Calculated properties

revPBE+D3(BJ) predicts that rhombohedral Al₂PAs (space group R3m, no. 160) has an isotropic aggregate VS of 3.814 km s⁻¹ and a Debye characteristic temperature from elastic data of 458.7 K.

PET-OMat-S (machine-learned potential) predicts that tetragonal NaLiBi₂Se₄ (space group P4mm, no. 99) has a mean atomic volume of 27.1 A^3/atom.

DFT-PBEsol predicts that tetragonal BaZrAg₂Sb₄ (space group P4mm, no. 99) has a ΔHf of -0.43 eV per atom.

DFT-PBEsol gives orthorhombic ZnS₂O₅ (space group Pbcn, no. 60) a mean atomic volume of 12.5 A^3/atom.

PET-OMat-S (machine-learned potential) predicts that rhombohedral Sc₅In₂N₇ (space group R3̄m, no. 166) has an isotropic shear modulus μ (Hill approximation) of 114.4 GPa, a modulus of elasticity (Hill average) of 283.7 GPa, a second-order elastic constant C11 of 364.4 GPa, a second-order elastic constant C12 of 101.3 GPa, a second-order elastic constant C13 of 89.06 GPa and a second-order elastic constant C33 of 353.3 GPa.

DFT-PBE predicts that rhombohedral Li₆Ni₂Tl₃ (space group R3̄m, no. 166) has a lattice parameter a of 4.481 Å and a unit-cell edge length c of 30.95 Å.

DFT-PBE predicts that rhombohedral TiCrO₃ (space group R32, no. 155) (+3% isotropic strain within the (0001) plane) has a strain perpendicular to the (0001) plane of -2.897 %.

DFT (LDA) gives trigonal CoAuAl₃ (space group P3m1, no. 156) (-2% axial strain in the [0001] direction) an electronic density of states near the Fermi level (within about 0.2 eV) of 0.235 states/eV per atom, an E_strained − E_unstrained of 5.118 meV atom⁻¹ and a uniaxial stress σ (positive in tension) of -5.574 GPa.

DFT-PBE gives Zn2SnGeO6 (space group C2/m) (+2% uniaxial strain along [001]) an electron effective mass of 0.21 m_0.

PET-OMAD-S (machine-learned potential) gives trigonal GaB₂N₂P (space group P3m1, no. 156) a mean atomic volume of 9.7 A^3/atom.

DFT-PBEsol predicts that V5MoN6 (space group P-6m2) (on the lattice of Nb5MoN6) has an electronic density of states near the Fermi level (within about 0.4 eV) of 0.359 states/eV per atom.

DFT (r2SCAN) predicts that tetragonal tin dioxide (space group P4₂/mnm, no. 136) (in the WO₂ lattice) has a mean NN distance of 1.972 Å and a mean distance between the tin site and the 6 closest atoms of 2.007 Å.

DFT-PBE gives rhombohedral Nd₂Ni₁₇C₃ (space group R3̄m, no. 166) a ΔHf of -0.08 eV per atom.

DFT (LDA) predicts that triclinic Zr₂Br₅Cl₃ (space group P1, no. 1) (+2.4% isotropic strain within the (010) plane) has a mean atomic volume of 29.4 A^3/atom.

DFT-PBEsol predicts that Co (space group Fm-3m) has a density of 9.404 g/cm³, a mean NN distance of 2.451 Å, a lattice parameter a of 3.466 Å and a mean distance between the cobalt site and the 12 closest atoms of 2.451 Å. In the lab, it shows a density of 8.67 g/cm³ (cubic, single crystal, 298 K, X-ray diffraction) and a = 3.544 Å (β, fcc, 298 K).

DFT-PBEsol predicts that cubic rubidium hexafluoromanganate(IV) (+0.8% isotropic strain within the (111) plane) has a magnetic moment of 0.33 μB per atom.

DFT (LDA) gives rhombohedral AlInGa₂S₆ (space group R3, no. 146) (+3% axial strain in the [112̄0] direction) a calculated min. direct gap of 1.028 eV.

PET-OMAD-S (machine-learned potential) gives TlSe-type indium monotelluride (-2.25% axial strain in the [110] direction) (remark: without LO-TO splitting) an ω_max(Γ) of 182 cm-1.

DFT-PBEsol predicts that macedonite (lead titanate) (5 GPa) has a mean atomic volume of 11.9 A^3/atom. When PbTiO3 (P4mm) at ambient pressure is measured, the volume is 12.66 Å³/atom (90 K, diffraction).

rev-vdW-DF2 predicts that cubic tin(IV) bromide (space group P4̄3m, no. 215) has an isotropic Poisson ratio (VRH) of 0.230.

SCAN gives cubic potassium hexabromostannate (space group Fm3̄m, no. 225) (2 GPa) (remark: doubtful) a directional harmonic mean hole mass ⟨1/mh*⟩⁻¹ of 0.835 m_0.

DFT-PBEsol predicts that La2FeAlO6 (space group P4/mmm) has a ΔHf of -2.92 eV per atom.

PET-OMat-S (machine-learned potential) predicts that hexagonal VNbC₂ (space group P6̄, no. 174) has a ΔHf of -0.02 eV per atom.

PBE0+D3(BJ)-ATM predicts that orthorhombic ZrPtSi (space group Pnma, no. 62) (+3% isotropic strain within the (001) plane) has a calculated E_gap of 0.00 eV.

MACE-MPA-0 (machine-learned potential) predicts that trigonal Hf₂TaC₂N (space group P3̄m1, no. 164) has an isotropic shear modulus μ (Hill approximation) of 194.8 GPa, a modulus of elasticity (Hill average) of 480.9 GPa, a second-order elastic constant C11 of 577.4 GPa, a second-order elastic constant C12 of 186.8 GPa, a second-order elastic constant C13 of 171.0 GPa and a second-order elastic constant C33 of 511.3 GPa.

DFT-PBEsol predicts that GeCo (space group Pm-3m) (spins ferromagnetic) (remark: doubtful) has an electronic density of states near the Fermi level (within about 0.4 eV) of 0.645 states/eV per atom and a spin polarization near EF of -26.51 %.

MACE-MPA-0 (machine-learned potential) gives trigonal Zn₄S₃Te (space group P3m1, no. 156) (remark: without LO-TO splitting) an ω_max(Γ) of 303 cm-1.

DFT (LDA) predicts that rhombohedral bismuth ferrite (space group R3c, no. 161) (-0.5% isotropic strain within the (0001) plane) (remark: not the ground state) has an electronic density of states near the Fermi level (within about 0.2 eV) of 0.609 states/eV per atom, a spin polarization near EF of -64.31 % and a highest spin moment of any atom of 2.659 Bohr magnetons. In the lab, unstrained BiFeO3 (R3c) shows an ordered moment of 3.75 μB (for Fe).

DFT (r2SCAN) predicts that Li5MnF8 (space group Cmmm) has a highest spin moment of any atom of 3.730 Bohr magnetons.

Tersoff (force field) gives Ge (space group Ia-3) (+1.5% biaxial strain in the (110) plane) a mean atomic volume of 21.4 A^3/atom. As measured, unstrained Ge (Fd-3m) has a volume of 22.64 Å³/atom (298 K, diffraction).

DFT (r2SCAN) gives tetragonal AuGaO₂ (space group P4/mmm, no. 123) (in the AuInO₂ lattice) an electronic density of states near the Fermi level (within about 0.2 eV) of 0.366 states/eV per atom and a Fermi-surface average of vF of 2.643 10⁵ m/s.

WC gives cubic YAg₃ (space group Fm3̄m, no. 225) an electronic density of states near the Fermi level (within about 0.2 eV) of 0.600 states/eV per atom and a Fermi-surface average of vF of 6.116 10⁵ m/s.